Simulation summary

DFT-HSE06 run on AgAlCr4Te8 [F-43m] finished: calculated E_g^dir = 0.47 eV
DFT-HSE06 run on BaAgP [P213] finished: calculated E_g^dir = 1.75 eV, calculated E_g (with SOC) = 1.43 eV
DFT-HSE06 run on C20H14F4N4O2 [P-1] finished: calculated E_g^dir = 4.72 eV, calculated E_g (with SOC) = 4.57 eV
DFT-HSE06 run on ZnMnS2 [R3m] finished: calculated E_g^dir = 3.16 eV
DFT-HSE06 run on SrVF4 [C2/c] finished: calculated E_g^dir = 3.71 eV
DFT-HSE06 run on SrZn2P2 [I4/mmm] finished: calculated E_g^dir = 1.36 eV, calculated E_g (with SOC) = 0.93 eV [measured: SrZn2P2 (P-3m1): smallest direct gap 1.89 eV (powder, diffuse reflectance), optical gap 1.7 eV (an indirect gap, at an unstated temperature, from a diffuse-reflectance Tauc plot, on a powder)]
DFT-HSE06 run on Cs2LiRhBr6 [P-3m1] finished: calculated E_g^dir = 2.95 eV, calculated E_g (with SOC) = 2.86 eV
DFT-HSE06 run on NaUI6 [C2] finished: calculated E_g^dir = 1.79 eV
DFT-HSE06 run on Cs2Zr(PO4)2 [P-3m1] finished: calculated E_g^dir = 6.00 eV, calculated E_g (with SOC) = 5.98 eV
DFT-HSE06 run on AgI [F-43m] finished: calculated E_g^dir = 2.50 eV, calculated E_g (with SOC) = 2.22 eV, calculated SOC-corrected minimum direct gap = 2.22 eV [measured: band gap 2.8 eV (zincblende)]
DFT-HSE06 run on CdGe(PO4)2 [C2/m] finished: calculated E_g^dir = 5.24 eV, calculated E_g (with SOC) = 4.87 eV
DFT-r2SCAN run on YBiO3 [R-3] finished: calculated E_g^dir = 3.16 eV, calculated E_g (with SOC) = 2.91 eV [measured: YBiO3 (defective fluorite-type cubic, Fm-3m): smallest direct gap 3.6 eV (film, spectroscopic ellipsometry and optical transmission)]